First-principles data

Task: estimate the rev-vdW-DF2 result for MgZr (P4/nmm).
Answer: density of states within about 0.2 eV of the Fermi level 0.755 states/eV per atom and mean Fermi velocity 3.417 10⁵ m/s

Q: What does r2SCAN give for Hf substituting for V in Nb2VMo (F-43m) (1 in 8)?
A: The lattice constant a is 6.400 Å, the mean distance from the doped site to its 8 nearest neighbours is 2.845 Å and the change in volume per atom is 1.527 %.

Task: estimate the PBEsol result for tetragonal CrV2Ti (No. 123) (remark: without LO-TO splitting).
Answer: highest zone-center phonon 281 cm-1

Task: estimate the PBEsol result for the (101) surface of EuRu2As2 (I4/mmm) (7.7 Å film).
Answer: density of states within about 0.2 eV of the Fermi level 1.415 states/eV per atom, spin polarisation near the Fermi level 40.45 % and largest spin moment on one atom 6.755 μB

Task: estimate the mBEEF result for the (010) surface of Mg5VO6 (C2/m) (4.5 Å film) (remark: doubtful: it includes the strain energy of another functional's geometry).
Answer: surface energy 2.3 J/m2

Task: estimate the PBEsol result for the (0001) surface of Ca3Mg4 (P63/m) (13.6 Å film).
Answer: surface energy 0.6 J/m2

Task: estimate the r2SCAN result for Ti_Mn in monoclinic Ni4Co2FeMn (No. 12) (1 of 4 replaced) (remark: doubtful: it includes the strain energy of another functional's geometry).
Answer: substitution energy -0.6 eV

Q: What does PBEsol give for a (0 1 0)-oriented monoclinic ZnInScSe3 surface (No. 11) (d_slab = 7.8 Å)?
A: The calculated smallest direct gap is 1.282 eV.

Task: estimate the r²SCAN+rVV10 result for trigonal Zr2O (No. 164).
Answer: volume 16 Å³/atom

Task: estimate the MACE-MPA-0 (machine-learned potential) result for the (11-20) facet of trigonal Fe2Si (diiron silicide) (No. 164) (d_slab = 7.8 Å).
Answer: surface energy 2.1 J/m2

Q: What does r2SCAN give for triclinic Zn4As7P (No. 1)?
A: The electron effective mass is 0.48 m_e.

Task: estimate the PBEsol result for orthorhombic Ag5Cu3Pd (No. 44).
Answer: calculated band gap 0.0 eV

Q: What does HSE06 give for L21 InAg2Tm?
A: The calculated band gap is 0.0 eV.

Q: What does HSE06 give for Cl_S (site 4 of 4) in rhombohedral ZnCd5S6 (No. 146) (1 of 12 replaced) (remark: doubtful: it includes the strain energy of another functional's geometry)?
A: The substitution energy is 1.1 eV.

Task: estimate the PET-MAD-S 1.6 (machine-learned potential) result for neutral V_Mg in tetragonal Au2Mg2Ba (No. 139) (25-atom supercell, referenced to the pure elements).
Answer: formation energy 1.1 eV

Task: estimate the HSE12 result for a (10-10)-oriented trigonal CdPb2Se3 surface (No. 164) (d_slab = 14.6 Å).
Answer: calculated band gap 1.7 eV

Task: estimate the N12 result for monoclinic Pt4HfS4Se6 (No. 12) (remark: doubtful: it includes the strain energy of another functional's geometry).
Answer: formation energy -0.5 eV/atom

Task: estimate the r2SCAN result for neutral V_In in tetragonal InPd6Hf (No. 123) (32-atom supercell, referenced to the pure elements).
Answer: formation energy 3.5 eV

Q: What does HSE06 give for neutral H_i in cubic Pd7Mn (No. 225) (32-atom host supercell) (remark: not the ground state)?
A: The density of states within about 0.4 eV of the Fermi level is 0.502 states/eV per atom, the spin polarisation near the Fermi level is -60.45 %, the net spin moment of the cell is 27.4 μB and the largest spin moment on one atom is 4.467 μB.

Q: What does MACE-MPA-0 (machine-learned potential) give for tetragonal Zn2Pt2Ba (No. 139)?
A: The elastic constant C44 is 32.02 GPa, the Poisson's ratio (Hill average) is 0.365, the longitudinal speed of sound in a polycrystal is 3.349 km/s, the transverse speed of sound in a polycrystal is 1.544 km/s and the elastic Debye temperature is 186.1 K.

Q: What does CHGNet 0.3.0 (machine-learned potential) give for orthorhombic erbium manganite?
A: The volume is 12 Å³/atom.
Experimentally, ErMnO3 (P63cm) has a volume of 12.32 Å³/atom (293 K, diffraction).

Task: estimate the SevenNet-l3i5 (machine-learned potential) result for orthorhombic Ba4SO3 (No. 64).
Answer: bulk modulus 51 GPa

Task: estimate the PBEsol+D3(BJ) result for a (0 1 0)-oriented monoclinic TlCs2As surface (No. 11) (d_slab = 9.9 Å).
Answer: ionization potential 2.4 eV

Task: estimate the HISS result for a (1 0 0)-oriented monoclinic AuCsSe3 surface (No. 15) (d_slab = 9.1 Å).
Answer: calculated band gap 2.5 eV